Simulation summary

Y₂C (space group R-3m) | GGA-PBEsol | volume per atom 22 Å3/atom [experiment: volume = 22.71 Å³/atom (diffraction)]
YPd2Al (space group P63/mmc) | r²SCAN+SOC | volume per atom 19 Å3/atom
MgTaRuCu (space group F-43m) | PET-OMAD-S (machine-learned potential) | volume per atom 15 Å3/atom
PtPd2In (space group P4/mmm) | rMS-RPBEl | volume per atom 16 Å3/atom
PbSn₅S₆ (space group C2/m) | TM | volume per atom 24 Å3/atom
PdCo₃GeSi₃ (space group R3) | r²SCAN | volume per atom 12 Å3/atom
Hf₄Pt₄Zn₃Cd (space group P-1) | MACE-MPA-0 (machine-learned potential) | volume per atom 18 Å3/atom
Fe₆InSn (space group P4/mmm) | GGA-PBEsol | volume per atom 13 Å3/atom
EuNi4Sb2 (space group R-3m) | GGA-PBEsol | volume per atom 17 Å3/atom
BaCuAg₂In (space group I4mm), uniaxially strained by +3% along [001] | PET-OMat-S (machine-learned potential) | volume per atom 25 Å3/atom
Pb₂CoTeO₆ (space group R-3), uniaxially strained by +1.2% along [0001] | HSE06 | volume per atom 13 Å3/atom [experiment: unstrained Pb2CoTeO6 (Fm-3m): volume = 12.82 Å³/atom (diffraction)]
CdZnTe₂ (space group P-4m2) | r²SCAN | volume per atom 32 Å3/atom
MnFe₅CoNi (space group Immm), under biaxial strain of -3% in the (001) plane | GGA-PBEsol | volume per atom 11 Å3/atom
C14 TaCo₂ (space group P6₃/mmc), under biaxial strain of -0.5% in the (0001) plane | r²SCAN | volume per atom 12 Å3/atom [experiment: unstrained TaCo2 (Fd-3m): volume = 12.59 Å³/atom (diffraction)]
Bi₂RuAlO₆ (space group R-3) | MACE-MPA-0 (machine-learned potential) | volume per atom 12 Å3/atom
SnGeO₄ (space group Cmmm) | TPSS | volume per atom 11 Å3/atom
Ta2NiMo6 (space group C2/m) | EAM (force field) | volume per atom 16 Å3/atom
Sb₄Al₃PAs₆ (space group R3m) | SevenNet-0 (machine-learned potential) (remark: doubtful: it relaxed to a cell whose proportions differ from the given one's by over 8%) | volume per atom 29 Å3/atom
MnFe₄Al₃ (space group P4/mmm), uniaxially strained by -2% along [001] | HSE06 | volume per atom 14 Å3/atom
Ta5S8 (space group C2/m), +2.4% biaxial strain in the (100) plane | rev-vdW-DF2 | volume per atom 18 Å3/atom
C₆H₉N₃Se₂ (space group P2₁) | rVV10 | volume per atom 13 Å3/atom
Ta2Ir5RuGe4 (space group I4/mmm), +2.4% biaxial strain in the (001) plane | r²SCAN | volume per atom 15 Å3/atom
K₅PdAgO₂ (space group P4/mmm), uniaxially strained by -1% along [001] | r²SCAN | volume per atom 29 Å3/atom
KLuS₂ (space group R-3m) | HSE06 | volume per atom 25 Å3/atom [experiment: volume = 24.61 Å³/atom (301 K, diffraction)]
Y₂SeO₆ (space group I-42m) | AM05 | volume per atom 14 Å3/atom
RhCu7 (space group P-6m2), at 7.5 GPa | r²SCAN | volume per atom 12 Å3/atom
FeCoPt₂Ni₂ (space group P-6m2), at p = 2 GPa | r²SCAN | volume per atom 13 Å3/atom
Nb2WCo4Pt (space group Pmmm) | r²SCAN | volume per atom 13 Å3/atom
SrPd₂Sn₂ (space group P4/nmm) | HSE06 | volume per atom 23 Å3/atom
LiHf2Cl6 (space group P-31m), at 1.5 GPa | BLYP | volume per atom 22 Å3/atom
Ge₃Si (space group P2₁/m), under biaxial strain of -1% in the (001) plane | Tersoff (force field) | volume per atom 22 Å3/atom
Hf3Fe2Cu (space group P4/mmm) | GGA-PBEsol | volume per atom 15 Å3/atom